Computed values

Task: estimate the r2SCAN+D3(BJ)-ATM result for Zn2SnSiO6 (R3).
Answer: formation energy from the elements -2.0 eV/atom

Q: What does LDA give for Al2S2Se (I4_1md)?
A: The elastic tensor component C33 is 51.50 GPa, the elastic tensor component C44 is 22.51 GPa, the polycrystalline Poisson's ratio ν (Hill average) is 0.230, the longitudinal wave velocity of the polycrystalline aggregate is 4.538 km/s, the isotropic aggregate VS is 2.688 km/s and the θD from the mean sound velocity is 311.1 K.

Q: What does r2SCAN+rVV10 give for Pb2ZnO2Cl2 (C2/m)?
A: The average volume per atom is 20 Å3/atom.

Q: What does LDA give for AgNCO (P21/m) (+2% biaxial strain in the (001) plane, other dimensions held)?
A: The softest optical mode frequency at q = 0 (negative if unstable) is 34.51 cm-1.

Task: estimate the r2SCAN+rVV10 result for Mg3CdO4 (Cmmm).
Answer: conduction-band effective mass 0.30 m₀

Task: estimate the LDA result for δ′-NbN (P6_3/mmc) (+1.6% uniaxial strain along [0001]).
Answer: average volume per atom 10 Å3/atom
In experiments on unstrained NbN (P63/mmc), the volume is 10.55 Å³/atom (diffraction).

Q: What does TPSS give for ScNiAl (P63/mmc) (remark: doubtful: it includes the strain energy of another functional's geometry)?
A: The formation energy from the elements is -0.5 eV/atom.

Task: estimate the HSE result for Ba2CuZnGe2 (P-6m2).
Answer: density of electronic states g(E) within roughly 0.2 eV on either side of the Fermi level 0.303 states/eV per atom